First-principles data

[Boltzmann equation in r2SCAN] Ag2ZnSiTe4 in I-4, tetragonal: wave-like tunneling fraction of the lattice thermal conductivity at 300 K from the Boltzmann transport equation with r2SCAN = 6.92 %, anisotropy factor κ_lat(max)/κ_lat(min) at T = 300 K from the BTE with the r2SCAN meta-GGA = 1.07, smallest eigenvalue of the κL tensor at 300 K (r2SCAN-BTE) = 1.20 W/(m K), average phonon broadening relative to mode frequency at 300 K from the BTE with the r2SCAN functional = 3.78 %, directionally averaged lattice thermal conductivity κL at 300 K from the r2SCAN phonon BTE = 1.25 W/(m K), r2SCAN orientationally averaged lattice thermal conductivity κ_lat for 50 nm grains at 300 K = 0.6 W/(m K)
[Boltzmann equation in r2SCAN+rVV10] half-Heusler TiNiSn: wave-like tunneling fraction of the lattice thermal conductivity at 300 K from the Boltzmann transport equation with r2SCAN = 0.46 %, anisotropy factor κ_lat(max)/κ_lat(min) at T = 300 K from the BTE with the r2SCAN meta-GGA = 1.00, smallest eigenvalue of the κL tensor at 300 K (r2SCAN-BTE) = 18.59 W/(m K), r2SCAN+vdW average phonon linewidth-to-frequency ratio at 300 K = 0.5 %, directionally averaged lattice thermal conductivity κL at 300 K from the r2SCAN phonon BTE = 18.59 W/(m K); vs observed: thermal conductivity = 9.3 W/(m K) (300 K)
[Boltzmann equation in r2SCAN+rVV10] chalcopyrite ZnSiAs2 in I-42d, tetragonal: wave-like tunneling fraction of the lattice thermal conductivity at 300 K from the Boltzmann transport equation with r2SCAN = 0.71 %, anisotropy factor κ_lat(max)/κ_lat(min) at T = 300 K from the BTE with the r2SCAN meta-GGA = 1.12, smallest eigenvalue of the κL tensor at 300 K (r2SCAN-BTE) = 21.09 W/(m K), average phonon broadening relative to mode frequency at 300 K from the BTE with the r2SCAN functional = 0.44 %, directionally averaged lattice thermal conductivity κL at 300 K from the r2SCAN phonon BTE = 22.75 W/(m K); vs observed: thermal conductivity = 0.14 W/(cm K) (300 K)
[Boltzmann equation in r2SCAN] La3NS3 in Pnma: wave-like tunneling fraction of the lattice thermal conductivity at 300 K from the Boltzmann transport equation with r2SCAN = 8.48 %, anisotropy factor κ_lat(max)/κ_lat(min) at T = 300 K from the BTE with the r2SCAN meta-GGA = 2.77, smallest eigenvalue of the κL tensor at 300 K (r2SCAN-BTE) = 1.30 W/(m K), average phonon broadening relative to mode frequency at 300 K from the BTE with the r2SCAN functional = 1.93 %, lattice thermal conductivity (κxx + κyy + κzz)/3 at 300 K in r2SCAN = 2.1 W/(m K)
[Boltzmann equation in r2SCAN] BaB2Se6 in Cmce, orthorhombic: wave-like tunneling fraction of the lattice thermal conductivity at 300 K from the Boltzmann transport equation with r2SCAN = 29.00 %, anisotropy factor κ_lat(max)/κ_lat(min) at T = 300 K from the BTE with the r2SCAN meta-GGA = 4.25, smallest eigenvalue of the κL tensor at 300 K (r2SCAN-BTE) = 0.16 W/(m K), average phonon broadening relative to mode frequency at 300 K from the BTE with the r2SCAN functional = 6.80 %, lattice thermal conductivity (κxx + κyy + κzz)/3 at 300 K in r2SCAN = 0.48 W/(m K)
[Boltzmann equation in r2SCAN] MgZnO2 in P3m1, trigonal: wave-like tunneling fraction of the lattice thermal conductivity at 300 K from the Boltzmann transport equation with r2SCAN = 0.00 %, anisotropy factor κ_lat(max)/κ_lat(min) at T = 300 K from the BTE with the r2SCAN meta-GGA = 1.42, smallest eigenvalue of the κL tensor at 300 K (r2SCAN-BTE) = 36.14 W/(m K), average phonon broadening relative to mode frequency at 300 K from the BTE with the r2SCAN functional = 0.90 %, lattice thermal conductivity (κxx + κyy + κzz)/3 at 300 K in r2SCAN = 46.3 W/(m K)
[Boltzmann equation in r2SCAN] pyrochlore La2Hf2O7 in Fd-3m: wave-like tunneling fraction of the lattice thermal conductivity at 300 K from the Boltzmann transport equation with r2SCAN = 19.81 %, anisotropy factor κ_lat(max)/κ_lat(min) at T = 300 K from the BTE with the r2SCAN meta-GGA = 1.00, smallest eigenvalue of the κL tensor at 300 K (r2SCAN-BTE) = 2.92 W/(m K), average frequency-normalised phonon broadening at 300 K at the r2SCAN level = 4.1 %, lattice thermal conductivity (κxx + κyy + κzz)/3 at 300 K in r2SCAN = 2.92 W/(m K)
[Boltzmann equation in r2SCAN] Zn4Ge2O7(O3) in Imm2, orthorhombic: wave-like tunneling fraction of the lattice thermal conductivity at 300 K from the Boltzmann transport equation with r2SCAN = 5.28 %, maximum-to-minimum directional phonon thermal conductivity ratio at 300 K from the r²SCAN functional = 1.32, lattice thermal conductivity along the least conductive direction at 300 K (r2SCAN) = 4.52 W/(m K), average frequency-normalised phonon broadening at 300 K at the r2SCAN level = 2.5 %, directionally averaged lattice thermal conductivity κL at 300 K from the r2SCAN phonon BTE = 5.08 W/(m K)